Formula; Symmetry; Case; Theory; Remark; Average volume per atom [A^3/atom]; observed
ordered Hf0.5Ti0.5Zr2Si2; No. 83; (001) biaxial strain, ε = +2%; r2SCAN+SOC; -; 18.5; -
Ir2In5; C2/c; -; PET-OMat-S (machine-learned potential); -; 21.3; -
Sc4PSeS2; No. 65; -; GGA-PBEsol; -; 18.1; -
HfCo2Sn; No. 221; -; DFT-LDA; doubtful; 14.4; HfCo2Sn (Fm-3m): volume = 15.03 Å³/atom (diffraction)
Ni5O8; No. 216; -; GGA-PBEsol; -; 9.7; -
LiTaO3; No. 62; at 12 GPa; GGA-PBEsol; -; 8.3; LiTaO3 (R3c) at ambient pressure: volume = 10.57 Å³/atom (293 K, diffraction)
NaAlAs; No. 12; -; GGA-PBEsol; -; 21.9; -
W2Mo2CrN5; P3m1; +1.5% uniaxial strain along [0001]; GGA-PBEsol; -; 9.7; -
HfPdAgAl; No. 216; -; HSE; -; 17.0; -
Sc2Co3Al; No. 194; -; GGA-PBEsol; -; 13.7; -
Zr4HfTaMo2C8; No. 12; (001) biaxial strain, ε = -2%; PET-OMat-S (machine-learned potential); -; 11.6; -
BaSF6; No. 5; -; GGA-PBEsol; -; 15.8; -
SrSbVO5; No. 2; -; HSE; -; 16.2; -
Al; No. 191; -; r²SCAN; -; 16.4; Al (Fm-3m): volume = 16.60 Å³/atom (diffraction)
Ni3N2; No. 167; -; HSE; doubtful: it relaxed to a cell whose proportions differ from the given one's by over 8%; 9.4; -
ordered Mg0.25Zn0.75Se; No. 215; -; HSE; -; 23.9; -
Fe13Ge3; No. 221; -; PET-OMat-S (machine-learned potential); -; 11.7; -
Ga4AlInN6; No. 146; (11-20) biaxial strain, ε = +2%; GFN1-xTB (tight binding); -; 13.8; -
Ni4Sn3Sb; Cm; -; GGA-PBEsol; -; 16.7; -
Na3AuTe2; I4132; -; r²SCAN; -; 30.4; -
nickelphosphide (Ni3P); -; -2.4% strain applied along the [001] axis; r²SCAN; -; 10.6; unstrained Ni3P (I-4): volume = 10.98 Å³/atom (diffraction)
TiSn2NbSe8; No. 156; (0001) biaxial strain, ε = -2%; r2SCAN+rVV10; -; 23.6; -
Gd3S2F4; No. 139; -; PET-OMat-S (machine-learned potential); -; 16.9; -
Co2AgS4; No. 227; -; PET-OMAD-S (machine-learned potential); -; 15.8; -
Mg2Zr2CoPdIn2; No. 115; -; r²SCAN; -; 18.6; -
YPd2Ge2; No. 129; -; HSE; -; 18.3; -
Mo10B4AsP; I422; -; GGA-PBEsol; -; 12.4; -
Ir4AuSn5; No. 123; -; GGA-PBEsol; -; 18.1; -
Pb5Sn2Te7; No. 71; Immm-ordered, unlike-pair fraction 48%; MACE-MPA-0 (machine-learned potential); -; 34.7; -
NaV2S2O; No. 123; -; r2SCAN+D3(BJ)-ATM; -; 16.8; -
Hf2Si; No. 140; -3% strain applied along the [100] axis; GGA-PBEsol; -; 17.9; -
Al4RuCo4Ni; No. 123; -; GGA-PBEsol; -; 11.6; -